Crystal & Space group & Method & Remark & Formation enthalpy [eV/atom] & observed \\
\hline
Co$_5$Pt & Cmmm, orthorhombic & TM & doubtful: it includes the strain energy of another functional's geometry & -0.02 & - \\
Mg$_4$Nb$_2$O$_9$ & P6$_3$/m, hexagonal & SevenNet-l3i5+D3(BJ) (machine-learned potential) & - & -2.69 & Mg4Nb2O9 (P-3c1): formation enthalpy = -4424 kJ/mol (powder, DSC heat of reaction of MgO with Nb2O5) \\
ZrNb$_3$C$_4$ & I4/mmm, tetragonal & AM05 & - & -0.69 & - \\
ordered Cd$_{0.2}$Mg$_{0.8}$S$_{0.2}$Se$_{0.8}$ & I$\bar{4}$m2, tetragonal & r2SCAN+D3(BJ) & doubtful: it includes the strain energy of another functional's geometry & -1.36 & - \\
HfS2BrCl & P1 & r²SCAN & doubtful: it includes the strain energy of another functional's geometry & -1.51 & - \\
ordered In$_{0.5}$Al$_{0.5}$P$_{0.5}$Sb$_{0.5}$ & Pmm2, orthorhombic & HSE06 & - & -0.34 & - \\
RuIr2Zn6Pd3 & Cmmm & vdW-DF-C09 & doubtful: it includes the strain energy of another functional's geometry & -0.34 & - \\
Fe$_2$PbO$_4$ & Fd$\bar{3}$m, cubic & PBEsol & not the ground state & -1.05 & - \\